r²SCAN+rVV10 predicts that NaSmW2O8 in I-4, No. 82 (remark: 4f moments left out) has a net moment of 0.00 μB per atom. r2SCAN predicts that BSb3N in P321, No. 150 has a net moment of 0.00 μB per atom. r2SCAN gives MnSi6C5N2 in Cmc21 a volume of 10.4 Å³ per atom. a model fitted to full electron-phonon transport (PBEsol, on bands fitted to HSE06's, with spin-orbit coupling) gives Ag2HgSiTeS3 in Cm, No. 8 a peak power factor with electrons of 6 μW/(cm K²). r²SCAN+rVV10 predicts that Lu2AgAsTe2 in R-3m has a volume of 25.6 Å³ per atom. HSE06 gives HgTi3O7 in Cc, No. 9 a net moment of 0.00 μB per atom. PBEsol+DMFT at 600 K with no U on the anions gives Bi3FeO6 in Cmc2_1, No. 36 a photon energy at which an insulator's absorption reaches 5 per μm by DMFT of 2.3 eV, an absorption coefficient at 633 nm by DMFT of 0.0 per μm, a reflectance at 633 nm by DMFT of 23 %, a gap of the paramagnet in DMFT's optics of 2.1 eV and a solar absorptance of a 200 nm film by DMFT of 25 %. r2SCAN predicts that TiMoC2 in I4_1/amd, No. 141 has a density of 6.86 g/cm³, an energy above competing phases of 125 meV/atom, a cohesive energy of 6.89 eV/atom and a states at Fermi level of 0.46 per eV per atom. r2SCAN gives the (051) surface of Si20BC18N in Pmm2 (remark: may be polar) a surface energy of 3.61 J/m². r2SCAN predicts that the (10-11) surface of Sc2SiBSe in P63/mmc has a surface energy of 1.26 J/m². HSE06 predicts that Rb2BeSnTe4 in Fddd has a theoretical band gap of 1.59 eV. r²SCAN, from the optical spectrum gives Sc15Ti16N32 in P-4m2, No. 115 (wavelength: 633, thickness: 10) a plasma energy of the free electrons of 3.52 eV. r²SCAN+U predicts that LuCuO3 in Ama2 has a volume of 11.6 Å³ per atom. HSE06 gives gadolinium metaborate in P-1, No. 2 (remark: the magnetic order is undecided) a largest atomic moment of 6.87 μB, a magnetisation of 0.00 T and a lead of parallel spins over the best other order of -1 meV per magnetic atom. r2SCAN predicts that the (33-1) surface of LuBO3 in C2/c has a surface energy of 0.83 J/m². vdW-DF-cx predicts that Li3BC2 in C2/m, No. 12 has a density of 1.60 g/cm³, an energy above competing phases of 62 meV/atom and a states at Fermi level of 0.20 per eV per atom. Boltzmann equation in r²SCAN predicts that CuHg2AlTe4 in I-42m (temperature: 300) has a mean lattice thermal conductivity at 300 K by the Boltzmann equation in r2SCAN of 1.46 W/(m K), a lattice thermal conductivity in its worst direction at 300 K by the Boltzmann equation in r2SCAN of 1.02 W/(m K), a ratio of the best direction's lattice thermal conductivity to the worst's at 300 K by the Boltzmann equation in r2SCAN of 1.65, a mean width of the phonons, as a share of their frequency, in r2SCAN at 300 K of 4.1 % and a share of the lattice thermal conductivity that is tunnelling between modes at 300 K by the Boltzmann equation in r2SCAN of 5.69 %. r2SCAN predicts that anti-bixbyite trimagnesium diphosphide has a static permittivity of 11.0. PBE0 gives LaZrTaO6 in P312, No. 149 an energy of formation of -3.43 eV per atom. r²SCAN+U gives LuMo2O6 in Pna2_1, No. 33 an energy of formation of -2.55 eV per atom. PBEsol, harmonic gives double perovskite Cs2NaBiF6 (element: F) a root-mean-square displacement of F along one axis at 298 K by PBEsol of 0.199 Å. PBEsol gives Y4Sc3Mg in P-6m2, No. 187 an energy of formation of 0.07 eV per atom. r²SCAN+U, with HSE06's ε∞ predicts that MnTiSiO5 in P-1, No. 2 has a static permittivity of 46.3. r²SCAN+rVV10 predicts that ZrSnSi2Se6 in C2, No. 5 has a density of 4.65 g/cm³, an energy above competing phases of 32 meV/atom and a cohesive energy of 4.29 eV/atom. r²SCAN+rVV10 predicts that CaLa2Te4 in I-42d has a net moment of 0.00 μB per atom. r²SCAN+rVV10 gives the (401) face of BiSbTe3 in C2/m, No. 12 a surface energy of 0.23 J/m². the bands' velocities (r²SCAN, with PBEsol's spin-orbit correction) predicts that platinum ditelluride in R-3m, No. 166 (spin-orbit: if heavy) has a plasma energy in r2SCAN, with any correction for spin-orbit coupling of 1.72 eV. r2SCAN gives calcium monotelluride in P6_3/mmc, No. 194 a shear modulus of 8 GPa and a Young's modulus of 23 GPa. r2SCAN predicts that Be4B6O12Se in I-43m, No. 217 has a bulk modulus of 204 GPa. r2SCAN predicts that kagome Fe3Sn2 has a largest atomic moment of 2.64 μB, a magnetisation of 1.04 T, a size of the spin polarisation at Fermi level of 23 % and a lead of parallel spins over the best other order of 10 meV per magnetic atom. In experiments on it, the ordered moment is 2.02 μB (rhombohedral, for Fe, 4.2 K) and the net moment is 1.26 μB/atom (roughly, at 5 K, by magnetometry, on a single crystal). HSE06 gives Ga4Si2As2TeSe3 in P3m1 a theoretical band gap of 1.10 eV. Boltzmann equation in PET-OMat, on a structure that the potential relaxed and DFT didn't gives TiVO4 in C2/m, No. 12 (temperature: 300) a mean lattice thermal conductivity at 300 K by the Boltzmann equation in a learned potential of 3.99 W/(m K), a lattice thermal conductivity in its best direction at 300 K by the Boltzmann equation in a learned potential of 6.56 W/(m K), a lattice thermal conductivity in its worst direction at 300 K by the Boltzmann equation in a learned potential of 2.52 W/(m K), a ratio of the best direction's lattice thermal conductivity to the worst's at 300 K by the Boltzmann equation in a learned potential of 2.61, a mean lattice thermal conductivity with one isotope of each element at 300 K by the Boltzmann equation in a learned potential of 4.00 W/(m K) and a mean width of the phonons, as a share of their frequency, at 300 K by the Boltzmann equation in a learned potential of 5.38 %.